crystal & space group & system & expt. & functional & remark & result \\
\hline
ordered ZnS$_{0.5}$Se$_{0.5}$ & R3m & Bi substitutional on Zn (BiZn) (next to 3 S and 1 Se), 1/14 substitution & - & HSE06@PBE & - & theoretical maximum bandgap in the neighbourhood of the Fermi energy 1.642 eV; theoretical E$_{LUMO}$ − E$_{HOMO}$ 0.851 eV; cell spin magnetic moment 1 μ_B; maximum local spin moment 0.234 μ_B \\
tin(IV) sulfide (SnS$_2$) & I$\bar{4}$2d & neutral S vacancy (VS), supercell of 30 atoms & undoped SnS2 (P-3m1): band gap 2.2 eV (298 K, direct) & DFT (PBE) & - & theoretical maximum bandgap in the neighbourhood of the Fermi energy 1.651 eV; theoretical E$_{LUMO}$ − E$_{HOMO}$ 1.651 eV \\
GaSc3N4 & Pmm2 & Si substituting for Ga, 1 in 4 & - & DFT-LDA & - & theoretical maximum bandgap in the neighbourhood of the Fermi energy 1.148 eV; theoretical E$_{LUMO}$ − E$_{HOMO}$ 0.000 eV \\
gallium(II) selenide (GaSe) & - & Zn substitutional on Ga (ZnGa) in a sheet, 1/18 substitution & - & PBEsol+D3(BJ) & - & theoretical maximum bandgap in the neighbourhood of the Fermi energy 1.383 eV; theoretical E$_{LUMO}$ − E$_{HOMO}$ 0.000 eV \\
Al3 Na7 O8 & P$\bar{1}$ & - & - & r²SCAN+rVV10 & - & theoretical maximum bandgap in the neighbourhood of the Fermi energy 3.458 eV; theoretical E$_{LUMO}$ − E$_{HOMO}$ 3.458 eV \\
ordered InSb$_{0.25}$P$_{0.75}$ & P$\bar{4}$3m & neutral In vacancy (VIn), supercell of 32 atoms & - & r²SCAN+rVV10 & - & theoretical maximum bandgap in the neighbourhood of the Fermi energy 0.291 eV; theoretical E$_{LUMO}$ − E$_{HOMO}$ 0.000 eV \\
zinc aluminate spinel & - & neutral O vacancy (VO), supercell of 28 atoms & - & HSE06@PBE & - & theoretical maximum bandgap in the neighbourhood of the Fermi energy 3.578 eV; theoretical E$_{LUMO}$ − E$_{HOMO}$ 3.578 eV \\
ZIS (ZnIn$_2$S$_4$) & - & neutral antisite In on the Zn sublattice (InZn) in a sheet, supercell of 28 atoms & - & PW91 & - & theoretical maximum bandgap in the neighbourhood of the Fermi energy 0.615 eV; theoretical E$_{LUMO}$ − E$_{HOMO}$ 0.000 eV \\
O9 Pb3 Ti2 Zr1 & P4mm & Au substitutional on Pb (AuPb) (site 3 of 3), 1/6 substitution & - & HSE06 hybrid DFT & doubtful & theoretical maximum bandgap in the neighbourhood of the Fermi energy 1.833 eV \\
Cr2S3 & R-3 & neutral B interstitial, 30-atom cell & undoped Cr2S3 (R-3): band gap 0.98 eV (powder, UV-Vis absorption) & PBE0 & - & theoretical maximum bandgap in the neighbourhood of the Fermi energy 0.929 eV; theoretical E$_{LUMO}$ − E$_{HOMO}$ 0.929 eV; maximum local spin moment 3.138 μ_B \\
Al2AsP & P3m1 & Cd substituting for Al (site 5 of 6), 1 in 18 & - & DFT-LDA & - & theoretical maximum bandgap in the neighbourhood of the Fermi energy 0.752 eV; theoretical E$_{LUMO}$ − E$_{HOMO}$ 0.000 eV \\
Mo2 S3 Se3 W1 & Cm & neutral S vacancy (VS) (site 1 of 3), supercell of 27 atoms & - & HSE06@PBE & - & theoretical maximum bandgap in the neighbourhood of the Fermi energy 0.823 eV; theoretical E$_{LUMO}$ − E$_{HOMO}$ 0.823 eV \\
Hf1 O8 Sn3 & P2/m & neutral antisite Hf on the Sn sublattice (HfSn) (site 2 of 2), supercell of 24 atoms & - & HSE06@PBE & - & theoretical maximum bandgap in the neighbourhood of the Fermi energy 3.601 eV; theoretical E$_{LUMO}$ − E$_{HOMO}$ 3.601 eV \\
defect chalcopyrite cadmium gallium selenide & - & - & band gap 2.32 eV (defect chalcopyrite, direct, unpolarized optical absorption) & PBE0@PBE & - & theoretical maximum bandgap in the neighbourhood of the Fermi energy 2.914 eV; theoretical E$_{LUMO}$ − E$_{HOMO}$ 2.914 eV \\
Ba2 O6 Sn1 Ti1 & Amm2 & neutral Sn vacancy (VSn), supercell of 40 atoms & - & DFT-LDA & - & theoretical maximum bandgap in the neighbourhood of the Fermi energy 2.511 eV; theoretical E$_{LUMO}$ − E$_{HOMO}$ 0.000 eV \\
tetragonal germania & - & neutral Ge vacancy (VGe), supercell of 48 atoms & undoped GeO2 (rutile, P42/mnm): band gap 4.68 eV & r2SCAN meta-GGA & - & theoretical maximum bandgap in the neighbourhood of the Fermi energy 2.260 eV; theoretical E$_{LUMO}$ − E$_{HOMO}$ 0.000 eV \\